With DSH, we obtain for ZnCdMg2S4 (P3m1) a theoretical energy band gap of 3.7 eV. With r²SCAN+rVV10, we obtain for Al2B3N3As2 (R3m) a V/N of 11 Å³ per atom. Calculations on Al2Zr5B3 (R-3m) with MS1 (remark: doubtful: it includes the strain energy of another functional's geometry) yield a formation energy of -0.4 eV atom⁻¹. With PET-OMat-S (machine-learned potential), we obtain for ZrNb2N (P4/nmm) a formation energy of -0.9 eV atom⁻¹. Measurements on HfSiO4 (I41/amd) find a formation enthalpy of -2050 kJ/mol, or -3.542 eV/atom (powder, 298 K, drop solution calorimetry). With PBEsol, we obtain for HfSiO4 (F-43m) a formation energy of -3.0 eV atom⁻¹. Calculations on PtKO6I (P312) with TM yield a V/N of 15 Å³ per atom. Calculations on IrMo2O6 (P-3m1) with PBEsol+U (remark: not the ground state) yield a N(E) within ~0.2 eV of EF of 0.150 states/eV per atom, a spin polarization P close to the Fermi level of -7.32 % and a maximum spin magnetic moment on a single atom of 1.883 Bohr magnetons. Calculations on Cd3BeMg2Te6 (P3m1) (-0.5% biaxial strain in the (0001) plane) with PBEsol yield a V/N of 32 Å³ per atom. With r²SCAN, we obtain for Al5PSb4 (I-4) (remark: doubtful) an average electron effective mass of 0.34 m_e. Calculations on TaLa2N3O (Immm) with PBEsol yield a bulk modulus B of 191 GPa. Calculations on BaMoSe3 (P63/mmc) (at 4 GPa) with r²SCAN+SOC yield a total magnetic moment per atom of 0.3 Bohr magnetons per atom. With SevenNet-l3i5 (machine-learned potential), we obtain for MgCdSSe (Pmm2) a V/N of 26 Å³ per atom. Calculations on Lu2CaO4 (Fd-3m) with AM05 yield a formation energy of -3.4 eV atom⁻¹. With HSE06, we obtain for Ni8MoV (P4/m) (+1.6% uniaxial strain along [100]) a V/N of 11 Å³ per atom. With r²SCAN, we obtain for ZnFe3Hf4 (P4/mmm) a bulk modulus B of 164 GPa. Calculations on Mo15W (Pm-3m) with EAM (force field) yield a V/N of 16 Å³ per atom. Calculations on SnTeS4 (P2/m) (+1.5% shear strain between [100] and [010]) with LDA yield an average electron effective mass of 0.43 m_e. With SevenNet-0 (machine-learned potential), we obtain for Ir4MnSc (F-43m) (remark: not the ground state) a polycrystalline longitudinal elastic wave velocity vl of 4.539 km/s, a polycrystalline transverse sound velocity of 1.920 km/s and a ΘD (elastic) of 252.8 K. With r²SCAN+rVV10, we obtain for Ag3Nb (P4/nmm) a V/N of 17 Å³ per atom. Calculations on Cu4P3S4 (P-1) (-1.6% biaxial strain in the (001) plane) with MACE-MPA-0 (machine-learned potential) yield an energy difference ΔE with respect to the unstrained lattice of 1.825 meV atom⁻¹ and a mean in-plane stress σ∥ (positive = tensile) of -0.989 GPa. Calculations on YMnFeSi2 (F222) (F222 order) with r²SCAN (remark: doubtful: it includes the strain energy of another functional's geometry) yield an E − E(I-4m2 ordering) of 25.25 meV atom⁻¹. With HSE06, we obtain for Mn6SiGeC2 (I-42m) (+2% biaxial strain in the (001) plane) (remark: doubtful: it relaxed to a cell whose proportions differ from the given one's by over 8%) a theoretical energy band gap of 0.0 eV. With HSE06, we obtain for ScSb (Pm-3m) a theoretical energy band gap of 0.0 eV. With LDA, we obtain for InRh2U2 (P4/mbm) a total magnetic moment per atom of 0.4 Bohr magnetons per atom.